Computed values

- Al2AsSb [P3m1]: GGA-PBE θ_D from elastic constants 319.0 K
- MnP-type PdGe [Pnma]: SCAN (remark: doubtful: it includes the strain energy of another functional's geometry) E_form -0.52 eV/atom
- In3N2P [Cm], [001]–[010] shear strain: +1.8%: GGA-PBE ΔE vs. the undeformed cell 0.605 meV per atom, stress in shear 0.568 GPa
- rock-salt YSe [Fm-3m], -1% biaxial strain in the (001) plane: MACE-MPA-0 (machine-learned potential) volume per atom 23.7 Å3/atom; vs expt.: unstrained YSe (Fm-3m): volume 23.76 Å³/atom (diffraction)
- Li2GeMoO6 [R-3], at 8 GPa: GGA-PBEsol (remark: doubtful) average electron effective mass 1.47 m0
- Pb2SnSe3 [P-3m1], at 2 GPa: r²SCAN (remark: doubtful: the gap is so narrow that the bands may be crossed or inverted) calculated lowest direct bandgap 0.136 eV; vs expt.: Pb2SnSe3 (alloy, Fm-3m): band gap 0.1 eV (film, doped, 2 K, infrared Landau-level magneto-spectroscopy)
- beta-quartz SiO2, uniaxial strain ε = -1.5% along [0001]: PET-MAD-S 1.6 (machine-learned potential) volume per atom 13.6 Å3/atom; vs expt.: unstrained SiO2 (P6222): volume 13.23 Å³/atom (diffraction)
- MoCoSi [P-62m], uniaxial strain ε = +0.75% along [11-20]: LDA density of states within about 0.2 eV of the Fermi energy 1.143 states/eV per atom
- W3MoGe2Si6 [C2/m], -2% biaxial strain in the (100) plane: GGA-PBE volume per atom 13.6 Å3/atom
- CdZnGa4O8 [F-43m], fixed CdZnIn4O8 cell: GGA-PBE calculated lowest direct bandgap 0.818 eV
- HfVO4 [I41md]: HSE magnetization M 0.17 μB/atom
- Fe2Co3Pt3 [P4mm], uniaxial strain ε = -0.5% along [100]: LDA density of states within about 0.2 eV of the Fermi energy 0.889 states/eV per atom, electron spin polarization in an energy window around E_F -26.87 %, maximum site-projected spin moment 2.922 μB
- quartz-type BeF2 [P3121]: HSE06@PBE calculated band gap 10.45 eV
- CdZn3S2Se2 [P3m1], +2.4% uniaxial strain along [1-100], other dimensions held: GGA-PBE ΔE vs. the undeformed cell 3.333 meV per atom, uniaxial stress (+ tensile, − compressive) 2.053 GPa
- GaAl2PAs2 [P3m1], -1.5% uniaxial strain along [0001]: GW (G₀W₀@PBE) calculated band gap 1.83 eV
- FeTe2 [P-3m1]: rev-vdW-DF2 (remark: not the ground state) calculated density 7.543 g cm⁻³, average nearest-neighbor distance 2.571 Å, a-axis lattice constant 3.710 Å, lattice constant c 5.743 Å, shortest Fe nearest-neighbor distance 2.571 Å; vs expt.: FeTe2 (Pnnm): density 8.094 g/cm³ (300 K)
- WMo2ReS8 [P3m1], (0001) in-plane biaxial strain of +0.5%: GGA-PBE density of states within about 0.4 eV of the Fermi energy 0.256 states/eV per atom, electron spin polarization in an energy window around E_F 15.70 %, maximum site-projected spin moment 0.342 μB
- Ru8SiGe3 [P-6m2]: GGA-PBE electron spin polarization in an energy window around E_F -21.57 %, maximum site-projected spin moment 0.921 μB
- MgEuCoAl3 [Pmma]: PBE+U E_form -0.29 eV/atom
- InMnF4 [P-43m]: revPBE magnetization M 0.00 μB/atom
- α-FeF3: GGA-PBE (remark: not the ground state) magnetization M 1.25 μB/atom
- antiperovskite Fe3ZnN: GGA-PBE (remark: doubtful) magnetization M 0.92 μB/atom; vs expt.: saturation moment per atom 0.9576 μB (5 K, magnetometry)
- ScCu2GaO4 [C2/m]: GGA-PBE average electron effective mass 0.48 m0
- ferroelectric orthorhombic HfO2: GW (G₀W₀@PBE) calculated band gap 6.03 eV; vs expt.: HfO2 (phase not stated): band gap 5.65 eV (300 K)
- BaSrHfZrO6 [F-43m]: SCAN E_form -3.71 eV/atom
- Pb5Se4Te [C2/m], at 0.5 GPa: GGA-PBEsol (remark: doubtful: the gap is so narrow that the bands may be inverted) average electron effective mass 0.10 m0
- Li2HOCl [Pnma]: GGA-PBEsol calculated density 1.523 g cm⁻³, average nearest-neighbor distance 1.613 Å, a-axis lattice constant 9.649 Å, lattice parameter b 5.410 Å, lattice constant c 5.544 Å, average Cl-site bond length (5 nearest neighbors) 2.374 Å
- InAl2BP4 [P3m1]: GGA-PBEsol lowest Γ-point phonon frequency excluding acoustic modes (imaginary reported as negative) 49.29 cm-1
- TiTaWMo [Cmm2], (010) in-plane biaxial strain of -0.8%: revTPSS density of states within about 0.2 eV of the Fermi energy 1.009 states/eV per atom
- Cs2AgYCl6 [Fm-3m]: PBE0@PBE calculated lowest direct bandgap 6.756 eV
- PbCaHf2O6 [P4/mmm]: GGA-PBE (remark: doubtful: it includes the strain energy of another functional's geometry) E_form -2.83 eV/atom
- NbW2MoS8 [Pmm2]: GFN1-xTB (tight binding) (remark: without LO-TO splitting) highest phonon wavenumber at q = 0 (without LO–TO splitting) 440 cm-1